CuNiO₂ [No. 98], +3% biaxial strain in the (100) plane
functional: r2SCAN meta-GGA
lattice constant c: 10.37 Å
calculated density: 6.227 g cm⁻³
⟨dNN⟩: 1.901 Å
shortest O–X distance (X in the first shell): 1.886 Å
maximum distance from O to its first-shell neighbors: 1.946 Å
strain perpendicular to the (100) plane: -4.789 %

Sc₅Sb [No. 65], at 0.5 GPa
functional: PET-MAD-S 1.6 (machine-learned potential)
cell volume per atom: 23.2 Å^3/atom

InBN2 [P-3m1]
functional: DFT-LDA
cell volume per atom: 12.2 Å^3/atom

VWMn₄ [No. 164]
functional: HSE06 hybrid DFT
calculated bandgap: 0.00 eV

W₂CoPtNi₂ [No. 99]
functional: RPA@PBEsol
remark: doubtful: it includes the strain energy of another functional's geometry
formation energy from the elements: 0.04 eV atom⁻¹

Cu3SbS4 [P-43m], P-42m order
functional: DFT (PBEsol)
remark: doubtful: a label or description may not fit the structure that was computed
calculated bandgap: 0.00 eV
lab value: Cu3SbS4 (famatinite, I-42m): band gap 0.74 eV (298 K)

Hf₅Mn₄Cu [No. 123], -2.4% uniaxial strain along [110]
functional: r2SCAN meta-GGA
net spin moment: 0.23 μB per atom

Pu2C3-type yttrium sesquicarbide, -3% uniaxial strain along [110]
functional: mBEEF
calculated bandgap: 0.00 eV
lab value: unstrained Y2C3 (I-43d): band gap 0 eV (a metal, no gap)